Simulation summary

WVGeSi3(010) slab (Amm2), 4.5 Å slab by DFT (PBEsol) => surface energy 2.13 J/m²
ZnPd14Sc (P4/mmm) by r2SCAN meta-GGA => density of states within about 0.4 eV of the Fermi level 1.034 states/eV per atom
Sn2Ir3Sc2 (R3m), neutral scandium-on-tin antisite defect (7-fold site), cell size N_atoms = 28 by SOGGA => density of states within about 0.4 eV of the Fermi level 0.452 states/eV per atom
Lu2Si2O7 (P21/c), (010) surface, 5.3 Å film by vdW-DF2 => computed band gap 3.20 eV [measured: bulk Lu2Si2O7 (C2/m): optical gap = 7.15 eV (10 K, exciton peak in synchrotron VUV luminescence excitation)]
CuAgBaSb2(100) slab (P4/nmm), 4.7 Å slab by TM => density of states within about 0.2 eV of the Fermi level 0.465 states/eV per atom
BaS3 (barium trisulfide) (Aea2), (100) slab, 10.3 Å slab by HSE06 hybrid DFT => ionization potential 4.88 eV
KCsSb3 (Fmmm), neutral potassium vacancy, cell size N_atoms = 30 by r2SCANh => net spin moment of the cell 1 μB, largest spin moment on one atom 0.125 μB
YFe2GeP (I4mm), neutral Ge-on-P antisite, 25-atom cell by SCAN+rVV10 (remark: doubtful: the average over energy may be far from the value at the Fermi level itself, and can even change the other way) => density of states within about 0.4 eV of the Fermi level 0.655 states/eV per atom